DFT results

According to r2SCAN, VFe5 (space group No. 65) (remark: doubtful) has a DOS within ~0.2 eV of E_F of 0.434 states/eV per atom, a DOS spin polarization near E_F of -15.37 % and a highest spin magnetic moment among all atomic sites of 2.592 μB.

At the MACE-MPA-0 (machine-learned potential) level, BaSrSc4O8 (space group P1) shows a bulk modulus B_0 of 43 GPa.

According to PBEsol, CoAu6Al (space group P4/mmm) (remark: not the ground state) has a magnetization M of 0.00 μ_B/atom.

According to r2SCAN, Ta2NbRu3 (space group No. 123) (10 GPa) has a DOS within ~0.2 eV of E_F of 0.667 states/eV per atom.

According to PBEsol, InSbS2 (space group No. 123) has a C12 of 61.55 GPa, a C44 of 7.98 GPa and a speed of sound (longitudinal, polycrystalline) of 4.059 km s⁻¹.

At the PBEsol level, In2Pt (space group I4/mcm) shows a DOS within ~0.4 eV of E_F of 0.393 states/eV per atom.

At the r2SCAN level, GeMg4O5 (space group No. 139) (10 GPa) shows a volumetric strain of -5.641 %.

At the PBEsol level, Pb2Lu2ZnW2O12 (space group No. 148) shows a density ρ of 9.809 g/cm^3, an average distance from each atom to its closest neighbor of 2.023 Å, an a of 5.557 Å, a unit-cell parameter c of 26.38 Å and an average distance from the Lu site to its 9 nearest neighbors of 2.443 Å.

At the AM05 level, zinc-blende SrO shows an arithmetic mean of the Voigt and Reuss shear moduli of 15.32 GPa, a Young's modulus E in the Hill approximation of 42.52 GPa, a total energy with respect to the NaCl-type structure of 151.9 meV atom⁻¹, an aggregate shear-wave velocity V_S of 1.958 km s⁻¹ and a Debye temperature from elastic constants of 236.8 K. In the lab, SrO (Fm-3m) shows a Young's modulus of 142.3 GPa (300 K, Hill average of single-crystal elastic constants). In the lab, SrO (phase not stated) shows a transverse speed of sound of 3.548 km/s (160 K, Hill average of single-crystal elastic constants). In the lab, SrO (rock salt, Fm-3m) shows a Debye temperature of 446 K (calorimetric, from very high temperature heat capacity). In the lab, SrO (rocksalt, Fm-3m) shows a shear modulus of 59 GPa.

At the TASK level, Y4Ge3 (space group I-43d) (at 1.5 GPa) shows a DOS within ~0.4 eV of E_F of 0.351 states/eV per atom.

At the r2SCAN level, ordered Ta0.25Nb0.75B (space group No. 221) (+0.8% uniaxial deformation along [110]) shows a DOS within ~0.2 eV of E_F of 0.210 states/eV per atom, a strain-induced change in total energy of 0.868 meV atom⁻¹ and a stress along the uniaxial loading direction (positive for tension) of 2.841 GPa.

At the PBEsol level, LaTi2B2 (space group No. 139) shows a V/N of 16.1 Å^3/atom.

At the r2SCAN level, cristobalite-type GeO2 (space group No. 92) shows an arithmetic mean of the Voigt and Reuss shear moduli of 25.72 GPa, a Young's modulus E in the Hill approximation of 54.32 GPa, a C11 of 48.52 GPa, a C12 of 2.62 GPa and a C13 of 9.58 GPa. Experiment gives GeO2 (amorphous) a Young's modulus of 43 GPa. Experiment gives GeO2 (rutile structure, P42/mnm) a shear modulus of 150.8 GPa (298 K, isotropic average).

According to HSE12s, CrTa4ZrB6 (space group No. 10) has a calculated band gap E_g of 0.00 eV.

According to r²SCAN+D3(BJ), La2Si2O7 (space group No. 4) has a static k value of 35.4.

According to AM05, BaYLiTe3 (space group Cmcm) has an electron effective mass m* of 0.42 m₀.

At the AM05 level, Mn2B (space group Fddd) (+3.6% shear strain between [001] and [100]) shows a calculated band gap E_g of 0.00 eV. Experiment gives unstrained Mn2B (phase not stated) a band gap of 0 eV (a metal, no gap).

At the PET-OMat-S (machine-learned potential) level, SrCu2Se4 (space group No. 88) ((001)-plane biaxial strain: +2.4%) shows a V/N of 26.5 Å^3/atom.

According to r2SCAN, CaSn2S3 (space group No. 164) has a strong-absorption edge at α = 10 × 10⁴ cm⁻¹ of 2.055 eV, a reflectance at 589 nm of 37.87 %, an index of refraction at 589 nm of 4.132, a k at 589 nm of 0.517, an index of refraction at 193 nm of 1.135 and a k at 193 nm of 1.995.

At the PBEsol level, Li3AuS2 (space group No. 155) shows a frequency of the lowest Γ-point optical mode (negative values denote imaginary frequencies) of -101.5 cm-1, a relative permittivity ε_r (electronic contribution, averaged over directions) of 4.170, a mean long-wavelength refractive index of 2.042 and a birefringence (n_e − n_o) of 0.366.

According to HSE06, Ti3MoSe6 (space group No. 148) (in the Zr3MoSe6 lattice) (remark: doubtful) has a magnetization M of 0.00 μ_B/atom.

At the PET-OMat-S (machine-learned potential) level, Ti2Ir6B (space group No. 225) (remark: without LO-TO splitting) shows a highest Γ-point phonon frequency of 716 cm-1.

According to r²SCAN+D3(BJ), C10H10Cl2HgN6O2 (space group P-1) (at 3 GPa) has an a of 3.575 Å, a cell length b of 6.102 Å, a unit-cell parameter c of 14.16 Å, a density ρ of 2.898 g/cm^3, an average distance from each atom to its closest neighbor of 1.271 Å and a minimum first-shell coordination distance d_min of H of 1.012 Å. As measured, C10H10Cl2HgN6O2 (P-1) has a = 3.845, b = 6.417, c = 14.854 Å (single crystal, 298 K, single-crystal X-ray diffraction, on the paper's own axes).

At the SevenNet-0+D3(BJ) (machine-learned potential) level, PbP2O6F2 (space group P-3) (remark: doubtful: it relaxed to a cell whose proportions differ from the given one's by over 8%) shows a bulk modulus B_0 of 12 GPa.

According to HSE06@PBE, hexagonal K3Bi (space group No. 194) (1 GPa) has a calculated band gap E_g of 0.71 eV.

At the PBEsol level, TaWTi2C4 (space group No. 12) shows an average distance from the Ti site to its 6 nearest neighbors of 2.161 Å.

At the PET-MAD-S 1.6 (machine-learned potential) level, ZnTe (space group P63/mmc) (at 4 GPa) shows a V/N of 26.3 Å^3/atom. Measurements on ZnTe (F-43m) at ambient pressure find a volume of 28.08 Å³/atom (diffraction).

At the rev-vdW-DF2 level, Sn2As2Te5 (space group No. 164) ((0001)-plane biaxial strain: -1.5%) shows a calculated band gap E_g of 0.17 eV.

According to PBEsol, NiFe3O6 (space group Cmmm) (-4.5% uniaxial strain along [001]) (remark: doubtful) has a V/N of 9.2 Å^3/atom.

According to PBEsol, Fe2CoAlC (space group No. 123) has an E_form of -0.26 eV atom⁻¹.

According to r2SCAN, Ca2GaSe4 (space group P21/c) has a V/N of 26.0 Å^3/atom.

According to PET-MAD-S 1.6 (machine-learned potential), KLiZn3O4 (space group No. 8) ((001)-plane biaxial strain: +0.5%) has a strain-induced change in total energy of 0.254 meV atom⁻¹ and an average of the two in-plane principal stresses (tension taken as positive) of 0.655 GPa.